According to r2SCAN meta-GGA, MgZrIr2 [Fm-3m] has an atomic volume of 16.3 A^3/atom.

At the r2SCAN meta-GGA level, Na8P2Se [Immm] shows an atomic volume of 22.2 A^3/atom.

According to GGA-PBE, CaBe2Ge2 [P4/nmm] has an atomic volume of 16.0 A^3/atom. Experimentally, CaBe2Ge2 (P4/nmm) has a volume of 16.03 Å³/atom (diffraction).

According to r2SCAN meta-GGA, K8Pb [R-3] has an atomic volume of 64.8 A^3/atom.

According to r2SCANh, KCu3O4 [P4/mmm] has an atomic volume of 14.4 A^3/atom.

At the r2SCANh level, CsLuO2 [I-42d] shows an atomic volume of 22.6 A^3/atom.

At the GGA-PBE level, Na3Mn2GeP [P4mm] shows an atomic volume of 19.5 A^3/atom.

At the r2SCAN meta-GGA level, Ra2BiPaO6 [R-3] shows an atomic volume of 18.0 A^3/atom.

According to r2SCAN meta-GGA, K4CuO4 [I4/m] has an atomic volume of 17.8 A^3/atom.

According to r2SCAN+rVV10, Tl3Mo2Br9 [P1] has an atomic volume of 29.7 A^3/atom.

According to r2SCAN meta-GGA, Mn2Co5Sb [R-3m] has an atomic volume of 12.5 A^3/atom.

According to r2SCAN+rVV10, TlBaInThTe5 [Cmc2_1] has an atomic volume of 36.9 A^3/atom.